Simulation summary

At the DFT (LDA) level, TeAsCl in P3m1 shows a volume of 25.1 Å3/atom.
According to DFT-PBEsol, bixbyite gallium sesquioxide (external pressure of 6 GPa) has a volume of 9.7 Å3/atom. When Ga2O3 (C2/m) at ambient pressure is measured, the volume is 10.44 Å³/atom (273 K, diffraction).
According to DFT-r2SCAN, VIr2Zn in P4/mmm, tetragonal (external pressure of 4 GPa) has a volume of 13.5 Å3/atom.
At the PET-OMat-S (machine-learned potential) level, PdCu5 in Cmmm shows a volume of 12.4 Å3/atom.
According to optB88-vdW, VFe2ZnN in P4/mmm, tetragonal (remark: not the ground state; doubtful) has a volume of 11.0 Å3/atom.
According to DFT-r2SCAN, TiFeCoGa in F-43m has a volume of 11.9 Å3/atom.
According to DFT-HSE06, Ti2SiGe in Pm, monoclinic has a volume of 15.1 Å3/atom.
According to DFT-r2SCAN, Pt4AlGa3 in Im-3m has a volume of 14.7 Å3/atom.